Simulation summary

Q: What does r2SCAN give for ZnWO4 (space group P2/c)?
A: The enthalpy of formation is -2.15 eV/atom.
As measured, it has a formation enthalpy of -294.6 kcal/mol (sanmartinite, 298 K).

Q: What does r2SCAN give for Ge₅C₃ (space group P4̄3m) (remark: doubtful: it includes the strain energy of another functional's geometry)?
A: The enthalpy of formation is 0.57 eV/atom.

Task: estimate the PBEsol result for LiNi2Sn (space group Fm-3m).
Answer: enthalpy of formation -0.30 eV/atom

Task: estimate the LAK result for γ-TiCu (remark: doubtful: it includes the strain energy of another functional's geometry).
Answer: enthalpy of formation -0.08 eV/atom
In the lab, it shows a formation enthalpy of -19.2 kJ/mol, or -0.0995 eV/atom (powder, high-temperature calorimetry).

Q: What does SevenNet-l3i5 (machine-learned potential) give for NiMo (space group Pm3̄m)?
A: The enthalpy of formation is 0.17 eV/atom.

Task: estimate the PBE result for Ta3HfC4 (space group Pm-3m).
Answer: enthalpy of formation -0.75 eV/atom

Task: estimate the PBEsol result for Mo₂GeSi (space group Fm3̄m).
Answer: enthalpy of formation -0.06 eV/atom

Task: estimate the PET-MAD-S 1.6 (machine-learned potential) result for vacancy-ordered double perovskite Cs2TeCl6 (space group Fm-3m).
Answer: enthalpy of formation -1.55 eV/atom

Task: estimate the PET-OMat-S (machine-learned potential) result for B2 WMo (space group Pm-3m).
Answer: enthalpy of formation -0.01 eV/atom

Q: What does PBEsol give for NbWSi4 (space group Cmmm)?
A: The enthalpy of formation is -0.51 eV/atom.

Q: What does PBE give for Ta₃TiC₄ (space group Pm3̄m)?
A: The enthalpy of formation is -0.76 eV/atom.

Q: What does PBE give for CaAl2Si2-type BaMg₂As₂ (space group P3̄m1) (remark: doubtful: the cell isn't fully relaxed)?
A: The enthalpy of formation is -0.94 eV/atom.

Q: What does PBEsol give for Zr2AlN (space group P63/mmc)?
A: The enthalpy of formation is -1.21 eV/atom.

Task: estimate the WC result for HfZrC₂ (space group I4₁/amd) (remark: doubtful: it includes the strain energy of another functional's geometry).
Answer: enthalpy of formation -0.99 eV/atom

Q: What does PBEsol give for TiNb2N3 (space group P-6m2)?
A: The enthalpy of formation is -1.42 eV/atom.

Q: What does PBE give for Li3Ga2 (space group R-3m)?
A: The enthalpy of formation is -0.32 eV/atom.

Q: What does r2SCAN give for rocksalt LaS?
A: The enthalpy of formation is -2.46 eV/atom.
As measured, it has a formation enthalpy of -456 kJ/mol (298 K).

Q: What does LAK give for YAuPb (space group F-43m) (remark: doubtful: it includes the strain energy of another functional's geometry)?
A: The enthalpy of formation is -0.65 eV/atom.

Q: What does LDA give for Ni2AgSn (space group Fm-3m)?
A: The enthalpy of formation is -0.02 eV/atom.

Q: What does PBEsol give for RuAgPt₂ (space group P3m1)?
A: The enthalpy of formation is 0.17 eV/atom.

Task: estimate the PET-OMAD-S (machine-learned potential) result for MgCdSe₂ (space group R3̄m).
Answer: enthalpy of formation -0.85 eV/atom

Task: estimate the r2SCAN result for ScInN₂ (space group P3m1).
Answer: enthalpy of formation -1.03 eV/atom

Task: estimate the PBEsol result for RuIrPtCu (space group P3m1).
Answer: enthalpy of formation 0.07 eV/atom

Q: What does LDA give for TiAlN2 (space group P4/mmm)?
A: The enthalpy of formation is -1.74 eV/atom.